First-principles data

We ran HSE06 on SrLaRu2Pb2 in P4mm and found that its C44 is 14.01 GPa, its VRH Poisson's ratio is 0.284, its vL (polycrystal) is 3.241 km/s, its polycrystalline transverse sound velocity is 1.781 km/s and its θD from elastic constants is 198.3 K.

We ran r²SCAN+rVV10 on Cl6CrInSn in No. 143 and found that its lattice parameter a is 6.743 angstrom, its unit-cell edge length c is 5.635 angstrom, its mass per unit volume is 3.729 g/cc, its avg. NN distance rNN is 2.474 angstrom, its minimum distance from Sn to its nearest neighbors is 2.702 angstrom and its longest Sn–X distance (X = first-shell neighbor) is 3.129 angstrom.

When Sr3Mg4La in P4/mmm is calculated with PET-OMat-S (machine-learned potential), the ΔHf is -0.1 eV per atom.

We ran HSE06 on Ga5Ru2Sr in No. 71 and found that its bulk modulus B0 is 75 GPa.

We ran DD-RSH-CAM on orthorhombic perovskite BaO3Ti (+3% shear strain between [010] and [100]) and found that its theoretical band gap is 5.0 eV. In experiments on BaO3Ti (P4mm), the band gap is 3.3 eV (n-type).

When Ag2Al2Y in No. 139 is calculated with PBEsol (remark: without LO-TO splitting), the highest-frequency Γ mode without LO–TO splitting is 294 cm-1.

We ran r2SCAN on WCu8 in I4/mmm (on the lattice of WNi8) and found that its D(E) averaged from about 0.2 eV below to about 0.2 eV above EF is 0.547 states/eV per atom, its GH is 68.32 GPa, its polycrystalline Young's modulus (Hill) is 189.6 GPa, its C11 is 418.0 GPa, its C12 is 152.6 GPa and its C13 is 266.1 GPa.

When Ge2Mn2Tm in No. 139 (-1.5% biaxial strain in the (110) plane) is calculated with PBEsol (remark: doubtful), the D(E) averaged from about 0.2 eV below to about 0.2 eV above EF is 2.332 states/eV per atom.

When Hg3MgS2Se2 in Cmm2 is calculated with PBEsol+D3 (remark: doubtful: the gap is so narrow that the bands may be crossed or inverted), the theoretical band gap is 0.1 eV.

We ran r2SCAN on RhSn2 in No. 62 (+3.6% shear strain between [001] and [100]) and found that its D(E) averaged from about 0.4 eV below to about 0.4 eV above EF is 0.444 states/eV per atom, its elastic strain energy is 3.582 meV/atom and its shear stress is 1.502 GPa.

When B2BaGa2O7 in No. 155 is calculated with PBEsol, the average volume per atom is 16 Å^3/atom. Experiment gives B2BaGa2O7 (Cmcm) a volume of 12.36 Å³/atom (diffraction).

When Cu2MgO4Zn in No. 25 is calculated with HSE06, the net magnetization is 0.2 μB/atom.

We ran rSCAN on AsCoPt in No. 216 (on the lattice of CoNiAs) and found that its net magnetization is 0.1 μB/atom.

We ran r2SCAN on ordered Sn0.4Si0.6 in No. 74 (on the lattice of Ge2Si3) and found that its D(E) averaged from about 0.2 eV below to about 0.2 eV above EF is 0.048 states/eV per atom.

We ran PBEsol on Hf3Ni in No. 63 and found that its average volume per atom is 19 Å^3/atom.

When CaGe4O9 in No. 5 is calculated with MACE-MPA-0 (machine-learned potential), the lowest optical phonon frequency at Γ (imaginary shown as negative) is 100.1 cm-1.

When HfSiW in No. 189 is calculated with optPBE-vdW, the ΔHf is -0.5 eV per atom.

When GaHSiSr in No. 156 (+1.2% biaxial strain in the (10-10) plane) is calculated with HSE06, the theoretical band gap is 0.9 eV.

When NaGaSbH in P63mc is calculated with PBEsol, the average volume per atom is 22 Å^3/atom.

When Mg2NiGaO6 in R3 (-0.5% biaxial strain in the (0001) plane) is calculated with r2SCAN, the lattice parameter a is 4.994 angstrom, the unit-cell edge length c is 13.19 angstrom, the mass per unit volume is 4.775 g/cc, the avg. NN distance rNN is 1.903 angstrom, the minimum distance from O to its nearest neighbors is 1.858 angstrom and the longest O–X distance (X = first-shell neighbor) is 2.109 angstrom.

When N2NbSc in No. 156 is calculated with PBEsol, the D(E) averaged from about 0.4 eV below to about 0.4 eV above EF is 0.277 states/eV per atom and the energy relative to the ordered P63/mmc structure is 227.3 meV/atom.

When Ni4VSi3 in Cmm2 is calculated with PBEsol, the mass per unit volume is 6.833 g/cc, the avg. NN distance rNN is 2.373 angstrom, the lattice parameter a is 5.036 angstrom, the unit cell dimension b is 7.309 angstrom, the unit-cell edge length c is 4.886 angstrom and the avg. NN distance at the V site (10 neighbors) is 2.531 angstrom.

We ran TM on SSe5Ti2V in No. 156 and found that its D(E) averaged from about 0.2 eV below to about 0.2 eV above EF is 0.382 states/eV per atom, its spin polarisation of the electronic states near the Fermi level is 47.78 % and its maximum spin magnetic moment on a single atom is 1.210 Bohr magnetons.

We ran LDA on GaNiPtRh in No. 216 and found that its net magnetization is 0.2 μB/atom.